HSE06 gives stannite-type copper zinc tin sulphide an atomic volume of 20.2 Å³ per atom. When Cu2ZnSnS4 (I-4) is measured, the volume is 20.02 Å³/atom (293 K, diffraction).

Meep, on r2SCAN predicts that spinel Ti2LiO4 has an image contrast of the mask's dense lines of 99.9 % and a two-pitch best-focus delta of the mask of 15.0 nm.

BSE on r2SCAN gives tungsten(IV) chloride (WCl4) (space group C2/m) (element: Cl, site: Cl2) an energy of the first Cl K-edge peak below the conduction band minimum (BSE) of -0.5 eV and a Cl K-edge linear dichroism of 0.42 Mb.

r2SCAN+rVV10 predicts that Bi6ZrO12 (space group R-3) has a formation enthalpy of -1.59 eV atom⁻¹.

r2SCAN+rVV10 predicts that the (211) surface of cubic perovskite BaNbO3 (space group Pm-3m) has an electron work function of 2.62 eV.

r2SCAN with the gap of HSE06, with independent particles gives ZnMg3O4 (space group Pm-3m) (gap: HSE06, wavelength: 1550, height: 310) a largest principal refractive index at 1550 nm of 1.79.

r²SCAN gives InTiZrN (space group P-3m1) a magnetic moment of 0.00 μB per atom.

G₀W₀@r2SCAN gives Pb2TlSe3 (space group P-3m1) a Fermi-level band narrowing in r2SCAN-based single-shot GW of 0.00 %, a G0W0 occupied bandwidth (r2SCAN starting point) of 6.00 eV and a quasiparticle residue Z_F at the Fermi surface in G₀W₀ starting from r2SCAN of 0.708.

r2SCAN's bands fitted to HSE06's (without spin-orbit coupling) gives Zn4TeS3 (space group Pmn21) (temperature: 600, bands: hse06, carriers: holes, doping: 19) an electronic gap of the bands employed (HSE06 hybrid functional) of 2.91 eV.

Boltzmann equation in PET-MAD, on a structure that the potential relaxed and DFT didn't predicts that ZnIn2GeP4 (space group I-42m) (temperature: 300, grain: 20) has an average lattice thermal conductivity at 300 K from the Boltzmann transport equation with a machine-learned potential of 27.38 W/(m K), a lattice contribution to the thermal conductivity at 300 K, maximum over all directions (Boltzmann transport, machine-learnt potential) of 27.67 W/(m K), a smallest principal value of the MLIP-based BTE lattice thermal conductivity tensor at 300 K of 26.79 W/(m K), a highest-to-lowest directional ratio of lattice thermal conductivity κ_l at 300 K obtained by solving the BTE with a machine learning potential (MLP) of 1.03, a direction-averaged LTC in the isotopically pure limit at 300 K (MLP-based phonon BTE) of 28.21 W/(m K) and an avg. phonon linewidth/frequency (300 K, BTE, ML potential) of 0.60 %.

r²SCAN gives scheelite-type SrMoO4 (space group I41/a) a density ρ of 4.69 g/cm^3, a signed distance to the hull of all other phases (positive above) of -256 meV per atom and an E_coh of 5.90 eV atom⁻¹. Experimentally, it has a density of 4.662 g/cm³ (298 K).

r²SCAN predicts that the (010) surface of GaAlN2 (space group Pmc21) has a surface energy σ of 1.93 J/m2.

r2SCAN+DMFT at 600 K with a fixed double counting, paramagnetic, with an assumed rate for phonons predicts that AlFeCo2 (space group Fm-3m) (double counting: fixed, bands: r2scan, kelvin: 600) has a ρ(T = 600 K) calculated within DMFT of 209 μΩ cm.

r²SCAN gives Bi5Sc6Te (space group C2/m) a bulk elastic modulus of 64 GPa.

r²SCAN predicts that Ga8CuSc2(001) (space group P4/mmm) has an electron work function of 4.48 eV.

linear response in r2SCAN predicts that Cu5As (space group Cmmm) has a r2SCAN electron-phonon coupling strength of 0.35.